Computed values

MnBi₂S₄, sheet | RPBE | VBM depth below vacuum: 5.6 eV
GeSi₇C₈ (Pm, No. 6) | DFT-PBEsol | static dielectric constant κ: 11
HfTiN₂ (P6̄m2, No. 187), shear strain of +0.75% between the [112̄0] and [11̄00] directions | DFT-r2SCAN | DOS near EF (about ±0.2 eV): 0.277 states/eV per atom | ΔE vs. the undeformed cell: 0.350 meV per atom | σ_shear: 1.442 GPa
VNi₃Si₄ (Pm, No. 6) | MACE-MPA-0 (machine-learned potential) | incompressibility: 143 GPa
Ge₂C (P3m1, No. 156), P = 6 GPa | DFT-PBEsol | volume: 14 Å3/atom
Fe2Co2Ni (R3m) | MACE-MPA-0 (machine-learned potential) | formation energy from the elements: 0.1 eV/atom
Pt₄Au₃ (R3m, No. 160), +1% [0001] uniaxial strain | DFT (LDA) | volume: 16 Å3/atom
wurtzite CdS (P63mc) | DFT-PBEsol (remark: doubtful) | static dielectric constant κ: 10 [experiment: static permittivity 9.02 (300 K, for shear acoustic mode)]
SiTa (I4̄m2, No. 119) | DFT-r2SCAN | volume: 17 Å3/atom
InGa2AlSe4 (P3m1), -2% biaxial strain in the (0001) plane | HSE06@PBE | calculated smallest direct gap: 2.050 eV
La₂FeAl₃ (R3̄m, No. 166) | optB88-vdW | magnetic moment: 0.4 μB/atom
SnHfS2Se2 (P3m1) | PBE+D3(BJ) | volume: 24 Å3/atom
ZrTe2 (Cmce) | PBE+D3(BJ) | DOS near EF (about ±0.4 eV): 0.352 states/eV per atom
Au₂In (I4/mmm, No. 139), keeping the Au₂Al lattice | DFT-r2SCAN | DOS near EF (about ±0.2 eV): 0.223 states/eV per atom | mean Fermi velocity ⟨vF⟩: 13.11 10⁵ m/s
SnGeO₄, sheet, uniaxial strain of +1.6% parallel to the shortest primitive vector, no Poisson relaxation | rSCAN | VBM depth below vacuum: 8.8 eV
γ-CuI (F4̄3m, No. 216) | DFT-PBEsol | volume: 26 Å3/atom [experiment: volume 29.08 Å³/atom (diffraction)]
Sn₃SeTe₂ (C2/m, No. 12), +0.8% [010] uniaxial strain | PET-MAD-S 1.6 (machine-learned potential) | volume: 31 Å3/atom
GeTe (Fm3̄m, No. 225), keeping the MnTe lattice | DFT-PBEsol | average nearest-neighbor distance ⟨dNN⟩: 2.794 angstrom | mean Ge-site bond distance (CN = 6): 2.794 angstrom
delta′-NbN (P63/mmc), +2% uniaxial strain along [0001] | DFT-PBEsol | DOS near EF (about ±0.2 eV): 0.195 states/eV per atom | mean Fermi velocity ⟨vF⟩: 4.378 10⁵ m/s | ΔE vs. the undeformed cell: 7.196 meV per atom | uniaxial stress (tension positive): 11.28 GPa
MgTiO₃ (R3m, No. 160) | MACE-MPA-0 (machine-learned potential) | volume: 12 Å3/atom [experiment: MgTiO3 (R-3): volume 10.25 Å³/atom (diffraction)]
CrMoB8 (C2/m) | DFT-r2SCAN (remark: doubtful: it includes the strain energy of another functional's geometry) | formation energy from the elements: -0.2 eV/atom
PbHgF₃ (R3c, No. 161) | PET-MAD-S 1.6 (machine-learned potential) | lowest zone-center optical phonon frequency (negative if imaginary): -147.7 cm-1
cubic LaAlO3 (Pm-3m) | DFT-PBE (remark: without LO-TO splitting) | highest optical phonon frequency at Γ: 654 cm-1
Sc2Ge2Te5 (P-3m1), -2.4% uniaxial strain along [0001] | rev-vdW-DF2 | strain averaged over the two transverse directions: 0.563 %